Simulation summary

sodium chloride (NaCl), lattice parameters set to NaBr values by r2SCAN+D3(BJ) → calculated min. direct gap 5.409 eV; vs measured: unstrained NaCl (Fm-3m): band gap 8.81 eV
BaAu5 (P6/mmm) by revPBE → near-Fermi-level density of states (DOS, window half-width ≈ 0.2 eV) 0.445 states/eV per atom
matlockite-type BaFBr (P4/nmm), -2.4% uniaxial strain along [110] by DFT (PBEsol) → elastic strain energy 2.638 meV per atom, uniaxial stress (tension positive) -1.375 GPa
BeLiAs (No. 129), -1% [100] uniaxial strain by PBE0@PBE → calculated band-gap energy 2.22 eV
tetragonal hafnium oxide, under uniaxial strain of +2% in the [001] direction, other dimensions fixed by DFT (PBEsol) → calculated min. direct gap 4.728 eV; vs measured: unstrained HfO2 (phase not stated): smallest direct gap 5.9 eV
Al<sub>2</sub>In<sub>5</sub>P<sub>2</sub>As<sub>5</sub> (No. 160), +2% [0001] uniaxial strain by r2SCAN meta-GGA → calculated band-gap energy 0.57 eV
Al<sub>7</sub>Ni<sub>5</sub>Co<sub>2</sub> (No. 10), (010) biaxial strain, ε = +2.4% by MEAM (force field) → mean atomic volume 12.2 Å³/atom
ordered Zr<sub>0.5</sub>Ti<sub>0.5</sub>N (No. 65), +1% biaxial strain in (010), no Poisson relaxation by r2SCAN meta-GGA → near-Fermi-level density of states (DOS, window half-width ≈ 0.4 eV) 0.395 states/eV per atom, elastic strain energy 3.866 meV per atom, average in-plane normal stress (+ tensile, − compressive) 6.028 GPa
Li8HfO6 (R-3), +2% biaxial strain in the (0001) plane by PET-OMat-S (machine-learned potential) → mean atomic volume 9.2 Å³/atom
rock-salt tungsten mononitride by DFT (PBEsol) → near-Fermi-level density of states (DOS, window half-width ≈ 0.2 eV) 0.589 states/eV per atom, mean carrier speed at the Fermi energy 9.074 10⁵ m/s, E − E<sub>WZ</sub> 315.6 meV per atom
InGa3Se4 (P3m1) by DFT-LDA (remark: doubtful: it includes the strain energy of another functional's geometry) → enthalpy of formation -0.52 eV/atom
monoclinic beryllium mercury zinc telluride (BeHgZn2Te4) (No. 6), (001) in-plane biaxial strain of +1.5% by MACE-MPA-0 (machine-learned potential) → mean atomic volume 30.1 Å³/atom
La2CoNiO6 (R-3) by PBE+U → maximum atom-resolved spin moment 1.700 Bohr magnetons
TiNa<sub>4</sub>P<sub>2</sub>O<sub>9</sub> (No. 67), +2% [001] uniaxial strain by HSEsol → calculated min. direct gap 4.549 eV
rock-salt BaS (Fm-3m), +1.5% biaxial strain in the (001) plane, other dimensions held by r2SCAN meta-GGA (remark: doubtful) → m<sub>e</sub>* 0.44 m₀
BiSbS<sub>3</sub>, freestanding sheet, under an in-plane biaxial strain of +1.5% by HSE06@PBE → calculated min. direct gap 1.743 eV
Be<sub>4</sub>CdSSe<sub>4</sub> (No. 44) by PET-OMat-S (machine-learned potential) (remark: without LO-TO splitting) → highest phonon wavenumber at q = 0 (without LO–TO splitting) 581 cm⁻¹
TiSi<sub>2</sub>TaC<sub>4</sub> (No. 156), +1.5% [0001] uniaxial strain by DFT (PBE) → mean strain normal to the load axis -0.356 %
AlGa<sub>2</sub>As<sub>3</sub> (No. 44) by PET-OMat-S (machine-learned potential) → G<sub>H</sub> 39.20 GPa, isotropic Young's modulus in the Voigt–Reuss–Hill (VRH) scheme 97.08 GPa
wurtzite AlSb (P63mc) by r2SCAN meta-GGA → calculated band-gap energy 1.38 eV; vs measured: AlSb (F-43m): band gap 1.58 eV (indirect)
HfSSe (No. 156) by GW (G0W0 from PBE) → calculated min. direct gap 2.434 eV
Ga<sub>2</sub>In<sub>5</sub>SbAs<sub>6</sub> (No. 160) by PET-OMAD-S (machine-learned potential) → G<sub>H</sub> 24.77 GPa, isotropic Young's modulus in the Voigt–Reuss–Hill (VRH) scheme 64.16 GPa, C<sub>11</sub> 87.31 GPa, C<sub>12</sub> 34.37 GPa, C<sub>13</sub> 31.36 GPa, C<sub>33</sub> 101.1 GPa
Bi2Sb2Se3Te3 (Cm), at 3 GPa by PBE+D3(BJ) (remark: without LO-TO splitting) → highest phonon wavenumber at q = 0 (without LO–TO splitting) 181 cm⁻¹
CoGe3Ni2Si3 (I-4m2) by PET-OMat-S (machine-learned potential) → bulk elastic modulus 135 GPa
Ag<sub>2</sub>PtH<sub>2</sub> (No. 71), +1.5% [010] uniaxial strain by DFT (PBEsol) → a 2.872 angstrom, lattice constant b 3.862 angstrom, cell parameter along the c axis 10.29 angstrom, density 12.01 g/cm3, average distance from each atom to its closest neighbor 1.775 angstrom, shortest Pt–neighbor distance in the first coordination shell 1.679 angstrom
WTaSSe<sub>3</sub> (No. 156) by DFT (PBE) → near-Fermi-level density of states (DOS, window half-width ≈ 0.2 eV) 0.434 states/eV per atom
Zn4S3Se (Pm), +0.75% uniaxial strain along [001] by DFT-LDA → calculated min. direct gap 1.550 eV
HfLaNO<sub>2</sub> (No. 51) by DFT (PBE) → hole effective mass m<sub>h</sub>* harmonically averaged over directions 0.620 m₀
YCo5 (P6/mmm) by DFT (PBEsol) → density 8.083 g/cm3, average distance from each atom to its closest neighbor 2.461 angstrom, a 4.834 angstrom, cell parameter along the c axis 3.894 angstrom, avg. 1NN shell distance (Co site) 2.403 angstrom; vs measured: density 7.6 g/cm³ (X-ray density), a = 4.94, c = 3.98 Å (CaCu5 type)
Ni<sub>3</sub>Co<sub>3</sub>FeMn (No. 99), -1% [110] uniaxial strain by MEAM (force field) → mean atomic volume 11.2 Å³/atom
magnesium metagermanate (MgGeO<sub>3</sub>) (No. 12), (001) biaxial strain, ε = +1% by DFT (PBEsol) → mean atomic volume 11.1 Å³/atom; vs measured: unstrained MgGeO3 (C2/c): volume 10.88 Å³/atom (293 K, diffraction)
ordered In<sub>0.5</sub>Al<sub>0.5</sub>Sb (No. 115) by MACE-MPA-0+D3(BJ) (machine-learned potential) (remark: without LO-TO splitting) → highest phonon wavenumber at q = 0 (without LO–TO splitting) 294 cm⁻¹